Calculated properties

WC gives tetragonal Au1 Ti3 (space group P4/mmm, tetragonal) a computed band gap of 0.0 eV. As measured, Au1 Ti3 (A15, Pm-3n) has a band gap of 0 eV (a metal, no gap). HSE predicts that tetragonal Hf1 Ni2 Si2 (space group I4/mmm, tetragonal) has a density of states within about 0.4 eV of the Fermi level of 0.355 states/eV per atom. HSE gives TaTiW2 (space group P4/mmm) (1 + 1 superlattice) (remark: doubtful: it includes the strain energy of another functional's geometry) a formation energy of 0.1 eV per atom. PET-OMat-S (machine-learned potential) predicts that rhombohedral Ge2 Ru3 V2 (space group R3m, rhombohedral) has a volume of 15 Å³ per atom. WC gives tetragonal Co2 Si1 Zn1 (space group P4/mmm, tetragonal) a density of states within about 0.4 eV of the Fermi level of 0.509 states/eV per atom. HSE predicts that monoclinic As1 Ca1 P1 Rb2 Sr1 (space group Pm, monoclinic) (2 + 2 superlattice) has a hole mass (harmonic mean over directions) of 1.093 m_e. GGA-PBEsol gives ε-titanium monoxide a volume of 10 Å³ per atom. Experimentally, TiO (Fm-3m) has a volume of 9.11 Å³/atom (diffraction). PET-OMat-S (machine-learned potential) gives orthorhombic S2 Se1 Te1 Zn4 (space group P222₁, orthorhombic) (2 + 2 superlattice) a bulk modulus of 57 GPa. r²SCAN+D3(BJ) predicts that trigonal Ga4 S2 Se1 Te1 (space group P3m1, trigonal) (3 + 3 superlattice) has a formation energy of -0.6 eV per atom. HSE06+D3 gives CdI2-type hafnium disulfide a hole mass (harmonic mean over directions) of 0.795 m_e. LDA gives RuSn2 (space group I4/mcm) a density of states within about 0.4 eV of the Fermi level of 0.688 states/eV per atom. r²SCAN predicts that tetragonal B2 Mo1 O8 W1 (space group P4̄, tetragonal) (1 + 1 superlattice) has a computed band gap of 0.0 eV. r²SCAN gives A-type Lu2O3 (space group P-3m1) a formation energy of -3.8 eV per atom. In the lab, Lu2O3 (Ia-3) shows a formation enthalpy of -1878.2 kJ/mol (298.15 K). PET-OMAD-S (machine-learned potential) predicts that orthorhombic Al2 Ca2 Ga2 Ge1 Sn1 (space group Cmmm, orthorhombic) (1 + 1 superlattice) has a shear modulus (Hill average) of 31.91 GPa, a Young's modulus (Hill average) of 79.77 GPa, a highest zone-centre vibration of the computed cell of 270.7 cm⁻¹, a Poisson's ratio (Hill average) of 0.250, a longitudinal speed of sound in a polycrystal of 4.482 km/s and a transverse speed of sound in a polycrystal of 2.588 km/s. GGA-PBEsol predicts that tetragonal Ca1 Cd1 O2 (space group P4/mmm, tetragonal) (1 + 1 superlattice) has a computed band gap of 0.4 eV. Measurements on Cd0.5Ca0.5O (alloy, Fm-3m) find an optical gap of 2.83 eV. r²SCAN+rVV10 gives TiRhCu4 (space group F-43m) (remark: doubtful: the average over energy may be far from the value at the Fermi level itself, and can even change the other way) a density of states within about 0.4 eV of the Fermi level of 0.608 states/eV per atom.